Calculated properties

- rhombohedral In₅Ga₂P₇ [R3m]: r2SCAN+D4 heat of formation -0.38 eV atom⁻¹
- anti-B-sesquioxide-type Mg3N2 [C2/m]: DFT (PBEsol) heat of formation -0.73 eV atom⁻¹; vs experiment: Mg3N2 (Ia-3): formation enthalpy -460.7 kJ/mol (298 K)
- BaAu2Sn [R-3m]: r2SCAN+SOC heat of formation -0.61 eV atom⁻¹
- monoclinic Rb₂Li₂Cd₂Se₃S [C2]: rMS-RPBEl heat of formation -1.03 eV atom⁻¹
- monoclinic Au₂CdSnSeTe₃ [Cm]: PET-OMAD-S (machine-learned potential) heat of formation -0.11 eV atom⁻¹
- tetragonal AgSbSn₂ [P4/mmm]: WC heat of formation 0.08 eV atom⁻¹
- VTaO5 [C2/c]: rSCAN (remark: doubtful: it includes the strain energy of another functional's geometry) heat of formation -2.81 eV atom⁻¹
- Ba2BiInS5 [Cmc21]: vdW-DF-cx (remark: doubtful: it includes the strain energy of another functional's geometry) heat of formation -1.42 eV atom⁻¹
- rhombohedral W₂NiAl₃ [R3̄m]: hybrid DFT (HSE06) heat of formation -0.28 eV atom⁻¹
- rhombohedral BaAl₂As₂ [R3̄m]: hybrid DFT (HSE06) (remark: doubtful: it includes the strain energy of another functional's geometry) heat of formation -0.78 eV atom⁻¹
- cubic MoRu [Pm3̄m]: DFT (r2SCAN) heat of formation 0.33 eV atom⁻¹
- triclinic InHHfF₆ [P1]: DFT (PBEsol) heat of formation -2.79 eV atom⁻¹
- Mo2SSeTe2 [P3m1]: rVV10 heat of formation -0.43 eV atom⁻¹
- HfZr3Pd6Ag2 [I4mm]: DFT (PBEsol) heat of formation -0.66 eV atom⁻¹
- triclinic HgGaCl₄ [P1̄]: r2SCAN+D3(BJ) heat of formation -1.19 eV atom⁻¹
- tetragonal Co₂FeAl [P4/mmm]: hybrid DFT (HSE06) heat of formation -0.46 eV atom⁻¹; vs experiment: Co2FeAl (alloy, Pm-3m): formation enthalpy -90 kJ/mol (298 K, high-temperature direct synthesis calorimetry)
- RbLiO6 [C2/m]: DFT (PBEsol) heat of formation -0.57 eV atom⁻¹
- orthorhombic BaSr₃O₈ [Imm2]: DFT (r2SCAN) heat of formation -2.01 eV atom⁻¹
- rhombohedral Cd₃MnSe₄ [R3m]: r2SCAN+rVV10 (remark: not the ground state) heat of formation -0.76 eV atom⁻¹
- orthorhombic Cs₄K₂Rb₂Se₃S [Fmm2]: r2SCAN+rVV10+SOC (remark: doubtful: it includes the strain energy of another functional's geometry) heat of formation -1.26 eV atom⁻¹
- tetragonal TiAu₃In₂ [P4/mmm]: TM (remark: doubtful: it includes the strain energy of another functional's geometry) heat of formation -0.24 eV atom⁻¹
- orthorhombic NbNiCu₂ [Pmmn]: r2SCAN+rVV10 (remark: doubtful: it includes the strain energy of another functional's geometry) heat of formation -0.02 eV atom⁻¹
- trigonal CsRbSF₆ [P3m1]: DFT (PBEsol) heat of formation -2.17 eV atom⁻¹
- rhombohedral KSnAs [R3m]: RPA@r2SCAN heat of formation -0.46 eV atom⁻¹